Simulation summary

| Crystal | Space group | System | Theory | Result | expt. |
|---|---|---|---|---|---|
| cobalt | Fm-3m, cubic | - | r²SCAN+rVV10 | net magnetic moment μ 1.82 μ_B/atom | saturation moment per atom = 1.7 μB (fcc, approximate value) |
| löllingite-type ruthenium diarsenide | - | - | PBE | cell volume per atom 17.2 Å³ per atom | volume = 16.61 Å³/atom (diffraction) |
| PtHg4 | Im-3m | - | LDA | calculated band gap E_g 0.00 eV | - |
| MgAg2In | Fm-3m, cubic | uniaxially strained by -3% along [111] | PET-MAD-S 1.6 (machine-learned potential) | cell volume per atom 18.5 Å³ per atom | - |